TiV$_{2}$NbO$_{8}$ [Pm], -1.5% uniaxial strain parallel to [001]
functional: DFT-LDA
DOS near E$_{F}$ (about ±0.4 eV): 0.357 states/eV per atom
spin polarization ratio near the Fermi energy: 40.68 %
largest local spin magnetic moment μ$_{spin}$: 1.191 μB

Ba4HfSnNb2O12 [P4/mmm]
functional: DFT-LDA
remark: doubtful
DOS near E$_{F}$ (about ±0.4 eV): 0.233 states/eV per atom

lacunar spinel V$_{4}$AlS$_{8}$ [F$\bar{4}$3m]
functional: WC
DOS near E$_{F}$ (about ±0.4 eV): 0.495 states/eV per atom
largest local spin magnetic moment μ$_{spin}$: 1.005 μB

Zr$_{2}$CN [C2/m]
functional: LDA (VWN)
DOS near E$_{F}$ (about ±0.4 eV): 0.265 states/eV per atom

Pt$_{4}$GeSi$_{3}$ [Cm], strained +6.75% in shear between [100] and [001]
functional: GGA-PBEsol
DOS near E$_{F}$ (about ±0.4 eV): 0.253 states/eV per atom
elastic strain energy: 21.08 meV per atom
shear component of the stress tensor: 6.488 GPa

TiMo$_{4}$Cr$_{3}$N$_{8}$ [P3m1], under 2 GPa pressure
functional: r²SCAN
DOS near E$_{F}$ (about ±0.4 eV): 0.533 states/eV per atom

In$_{3}$Al$_{3}$N$_{4}$P$_{2}$ [Cm]
functional: LAK
DOS near E$_{F}$ (about ±0.4 eV): 0.049 states/eV per atom

Si$_{7}$Ge$_{3}$Sn$_{4}$ [R3m]
functional: GGA-PBEsol
DOS near E$_{F}$ (about ±0.4 eV): 0.133 states/eV per atom

Ti$_{3}$Nb$_{3}$Al$_{2}$C$_{4}$ [P$\bar{3}$m1], biaxially strained by +1% in the (0001) plane
functional: GGA-PBE
DOS near E$_{F}$ (about ±0.4 eV): 0.321 states/eV per atom

Zr$_{7}$C$_{3}$N$_{4}$ [C2/m], (001) plane strained biaxially by +1.6%, remaining dimensions unchanged
functional: GGA-PBEsol
DOS near E$_{F}$ (about ±0.4 eV): 0.275 states/eV per atom

Hf$_{3}$Zr$_{3}$AlPb [R$\bar{3}$]
functional: DFT-LDA
DOS near E$_{F}$ (about ±0.4 eV): 1.161 states/eV per atom

ZrAs2 [Pnma]
functional: r²SCAN
DOS near E$_{F}$ (about ±0.4 eV): 0.164 states/eV per atom

HfMoS$_{5}$ [Pmn2$_{1}$]
functional: GGA-PBEsol
DOS near E$_{F}$ (about ±0.4 eV): 0.434 states/eV per atom

Ga2B4N5As [P3m1], at 0.5 GPa
functional: PBE+D3(BJ)
DOS near E$_{F}$ (about ±0.4 eV): 0.186 states/eV per atom

Sr$_{3}$NbRu$_{2}$O$_{9}$ [Cmmm], biaxially strained by +2% in the (001) plane
functional: GGA-PBE
DOS near E$_{F}$ (about ±0.4 eV): 0.390 states/eV per atom
spin polarization ratio near the Fermi energy: -23.39 %
largest local spin magnetic moment μ$_{spin}$: 0.842 μB
elastic strain energy: 10.58 meV per atom
half-trace of the in-plane stress tensor (compression negative): 6.009 GPa

RuCoSi$_{4}$ [R$\bar{3}$m], under 16 GPa pressure
functional: GGA-PBEsol
DOS near E$_{F}$ (about ±0.4 eV): 0.355 states/eV per atom

HfZrW3Ti3Si8 [Pmm2], +1.2% biaxial strain in the (001) plane
functional: GGA-PBE
DOS near E$_{F}$ (about ±0.4 eV): 0.543 states/eV per atom
half-trace of the in-plane stress tensor (compression negative): 3.076 GPa

Al$_{3}$S$_{4}$ [Fd$\bar{3}$m], strained +3.38% in shear between [001] and [110]
functional: vdW-DF-C09
DOS near E$_{F}$ (about ±0.4 eV): 0.231 states/eV per atom
elastic strain energy: 1.826 meV per atom
shear component of the stress tensor: 0.906 GPa

SbVSe2Te2 [P2/m], -1% biaxial strain in the (100) plane
functional: GGA-PBEsol
DOS near E$_{F}$ (about ±0.4 eV): 0.458 states/eV per atom
largest local spin magnetic moment μ$_{spin}$: 1.057 μB
half-trace of the in-plane stress tensor (compression negative): -0.933 GPa

SnSiGe2 [P31m], -3% biaxial strain in the (0001) plane
functional: GGA-PBEsol
DOS near E$_{F}$ (about ±0.4 eV): 0.116 states/eV per atom
elastic strain energy: 21.50 meV per atom
half-trace of the in-plane stress tensor (compression negative): -4.760 GPa

KSbSTe [Pmm2]
functional: DFT-LDA
remark: doubtful
DOS near E$_{F}$ (about ±0.4 eV): 0.392 states/eV per atom

NbWTi2O8 [P2/m], +2% biaxial strain in the (010) plane
functional: TPSS
DOS near E$_{F}$ (about ±0.4 eV): 0.458 states/eV per atom

ZrTa7Si8 [Amm2]
functional: GGA-PBEsol
DOS near E$_{F}$ (about ±0.4 eV): 0.395 states/eV per atom

TaWMo$_{2}$Se$_{8}$ [Pmm2], strained +3.38% in shear between [100] and [001]
functional: PW91
remark: doubtful
DOS near E$_{F}$ (about ±0.4 eV): 0.277 states/eV per atom

WMo$_{2}$VSe$_{8}$ [P$\bar{6}$m2]
functional: GGA-PBEsol
DOS near E$_{F}$ (about ±0.4 eV): 0.188 states/eV per atom
spin polarization ratio near the Fermi energy: -17.91 %
largest local spin magnetic moment μ$_{spin}$: 0.753 μB

WMoN$_{2}$ [Imm2], +2.4% uniaxial strain parallel to [010]
functional: GGA-PBEsol
DOS near E$_{F}$ (about ±0.4 eV): 0.557 states/eV per atom

CsW2N6 [Fd-3m], at 2.5 GPa
functional: PW91
DOS near E$_{F}$ (about ±0.4 eV): 0.988 states/eV per atom

Fe$_{3}$Co$_{2}$Pt [Imma], biaxially strained by +1% in the (001) plane
functional: GGA-PBE
DOS near E$_{F}$ (about ±0.4 eV): 0.910 states/eV per atom
spin polarization ratio near the Fermi energy: -62.43 %
largest local spin magnetic moment μ$_{spin}$: 2.824 μB
elastic strain energy: 1.932 meV per atom
half-trace of the in-plane stress tensor (compression negative): 2.560 GPa

LaMnSi [P4/nmm], spins alternating (100) planes
functional: r²SCAN
DOS near E$_{F}$ (about ±0.4 eV): 0.559 states/eV per atom
largest local spin magnetic moment μ$_{spin}$: 3.329 μB
experimental value: LaMnSi (P4/nmm): ordered moment = 3.27 μB (powder, for Mn, 1.4 K, neutron diffraction)

Ti$_{5}$Ga$_{4}$ [P6$_{3}$/mcm], (0001) plane strained biaxially by -2.4%, remaining dimensions unchanged
functional: r²SCAN
DOS near E$_{F}$ (about ±0.4 eV): 0.932 states/eV per atom
half-trace of the in-plane stress tensor (compression negative): -8.855 GPa

CsNiAs$_{2}$Te$_{7}$ [C2]
functional: vdW-DF-C09
DOS near E$_{F}$ (about ±0.4 eV): 0.507 states/eV per atom

TiAlNb5Ru7 [Amm2]
functional: r²SCAN
remark: doubtful: the average over energy may be far from the value at the Fermi level itself, and can even change the other way
DOS near E$_{F}$ (about ±0.4 eV): 0.673 states/eV per atom